Compound & Space group & Case & Theory & Remark & Result & measured \\
\hline
Pt5Ga3 & Cmmm & - & DFT-PBE & - & average DOS within approximately ±0.2 eV of the Fermi level 0.331 states/eV per atom & - \\
LaRu2BiO6 & R32 & - & CHGNet 0.3.0 (machine-learned potential) & without LO-TO splitting & highest-frequency Γ mode without LO–TO splitting 389 cm⁻¹ & - \\
ordered TiGe0.25Si1.75 & #5 & -1.2% strain applied along the [010] axis & PET-MAD-S 1.6 (machine-learned potential) & - & strain energy 1.634 meV per atom; σ (uniaxial, tension positive) -3.137 GPa & - \\
Mn2Sc2N3Cl3 & #187 & - & DFT-PBE & - & a-axis lattice constant 3.580 Å; lattice constant c 14.64 Å; mass density 3.557 g cm⁻³; nearest-neighbor distance averaged over all atoms 2.200 Å & - \\
Co2PtPdO4 & #12 & +2% isotropic strain within the (010) plane & vdW-DF-cx & - & average DOS within approximately ±0.2 eV of the Fermi level 0.226 states/eV per atom & - \\
Cd6S3Se2Te & Cm & -0.5% uniaxial strain along [100] & DFT (LDA) & - & atomic volume 26.5 Å³ per atom & - \\
Y2PCl3 & #123 & -4.5% isotropic strain within the (100) plane & DFT-PBEsol & - & average DOS within approximately ±0.2 eV of the Fermi level 0.218 states/eV per atom; strain energy 69.36 meV per atom; ⟨σ∥⟩ (tension positive) -10.26 GPa & - \\
KAgPdBr4 & Pmmm & - & PET-MAD-S 1.6 (machine-learned potential) & - & atomic volume 29.7 Å³ per atom & - \\
InScYN3 & #156 & - & r²SCAN+D3(BJ) & without LO-TO splitting & highest-frequency Γ mode without LO–TO splitting 612 cm⁻¹ & - \\
Cu3Se2 & P4mm & - & DFT-PBEsol & - & atomic volume 16.2 Å³ per atom & Cu3Se2 (P-421m): volume = 17.54 Å³/atom (diffraction) \\
HfSnSe4 & - & sheet & DFT-PBEsol & - & average DOS within approximately ±0.2 eV of the Fermi level 0.194 states/eV per atom & - \\
HgZn3S2Te2 & P3m1 & - & rev-vdW-DF2 & - & atomic volume 26.4 Å³ per atom & - \\